Computed values

MgCd4O5 in Cm, +1% uniaxial strain along [010]
functional: DFT-PBEsol
remark: doubtful: the gap is so narrow that the bands may be crossed or inverted
calculated smallest direct gap: 0.110 eV

ordered Na0.5Li0.5S in P63/mmc, +1.6% strain along the [1-100] axis, no transverse cell relaxation
functional: PBE0@PBE
calculated smallest direct gap: 2.719 eV

ordered Mg0.5Zn0.5O in R3m
functional: GW (G₀W₀@PBE)
calculated smallest direct gap: 3.433 eV
experimental value: Mg0.5Zn0.5O (alloy, P63mc): band gap = 4.5 eV (film)

Ga3PAsSb in Imm2
functional: DFT (r2SCAN)
calculated smallest direct gap: 0.683 eV

InB2P3 in R3
functional: DFT (r2SCAN)
calculated smallest direct gap: 0.877 eV

Li2CaSiO4 in P3121
functional: DFT-PBEsol
calculated smallest direct gap: 5.004 eV

SnCdSeTe, two-dimensional crystal
functional: PW91
calculated smallest direct gap: 1.079 eV

Ba2ZrTiO6 in Fm-3m
functional: DFT (LDA)
calculated smallest direct gap: 2.323 eV

Cs2PbZnBr6 in Pmm2
functional: DFT (r2SCAN)
calculated smallest direct gap: 2.551 eV

ScInSi2O7 in C2, +3% strain along the [010] axis, no transverse cell relaxation
functional: DFT (LDA)
calculated smallest direct gap: 3.358 eV

Pb2ZrTiO6 in I4mm, under uniaxial strain of +2.4% in the [001] direction
functional: DFT-PBEsol
calculated smallest direct gap: 2.696 eV

Ga2AlN3 in Imm2, +2% uniaxial strain along [010]
functional: HSE06@PBE
calculated smallest direct gap: 3.692 eV
experimental value: Ga2AlN3 (alloy, P63mc): band gap = 4.09 eV (film, photoluminescence peak)

Pb3HfTi2O9 in P-3m1
functional: LDA (VWN)
calculated smallest direct gap: 2.179 eV

LuNaO2 in R-3m, at 1.5 GPa
functional: HSEsol
calculated smallest direct gap: 2.994 eV

wurtzite MgO
functional: GW (G₀W₀@LDA)
calculated smallest direct gap: 5.794 eV
experimental value: MgO (rock-salt, Fm-3m): band gap = 8.0 eV (approximate value)

Ga3As2Sb in Imm2, -1.5% biaxial strain in the (001) plane
functional: DFT-PBEsol
remark: doubtful: the gap is so narrow that the bands may be crossed or inverted
calculated smallest direct gap: 0.091 eV

zincblende GaN in F-43m, under uniaxial strain of +2.25% in the [111] direction
functional: GW (G₀W₀@LDA)
calculated smallest direct gap: 2.558 eV
experimental value: unstrained GaN (cubic, F-43m): band gap = 3.3 eV

NaAg2SbS4 in I-42m
functional: DFT (r2SCAN)
calculated smallest direct gap: 0.985 eV

h-BN
functional: r2SCAN+rVV10
calculated smallest direct gap: 4.142 eV
experimental value: BN (hexagonal (layered), P63/mmc): smallest direct gap = 6.42 eV (film, 300 K, photocurrent excitation spectroscopy)

γ-Zn3P2O8
functional: PBE0@PBE
calculated smallest direct gap: 6.592 eV

HfSiC2 in P3m1
functional: hybrid DFT (HSE06)
calculated smallest direct gap: 1.647 eV

cinnabar-type HgO
functional: r2SCAN+D3(BJ)-ATM
calculated smallest direct gap: 1.812 eV

PbZrO3 in P4mm, -0.75% biaxial strain in the (001) plane
functional: TASK
calculated smallest direct gap: 4.103 eV

HfSnTe2Se2 in C2, under uniaxial strain of +0.75% in the [100] direction
functional: hybrid DFT (HSE06)
calculated smallest direct gap: 1.039 eV

GeSiO3 in Amm2
functional: DFT (r2SCAN)
calculated smallest direct gap: 3.196 eV

HfGeSi4N8 in Pm
functional: GFN1-xTB (tight binding)
calculated smallest direct gap: 2.138 eV

InGa4AlN6 in Cm
functional: HSE06@PBE
calculated smallest direct gap: 2.636 eV

SrAl2SnO6 in R32, under 12 GPa pressure
functional: optB88-vdW
calculated smallest direct gap: 0.880 eV

Pb3ZrTi2O9 in Cmmm
functional: r2SCAN+rVV10
calculated smallest direct gap: 2.466 eV

Cs3GaO3 in C2/m
functional: HSE06@PBE
calculated smallest direct gap: 4.542 eV

In2GaAlO6 in P-6m2, +1% biaxial (0001) strain at constant perpendicular cell length
functional: DFT-PBE
calculated smallest direct gap: 1.766 eV

ordered Ge0.25Si0.75 in P21/m
functional: hybrid DFT (HSE06)
calculated smallest direct gap: 0.898 eV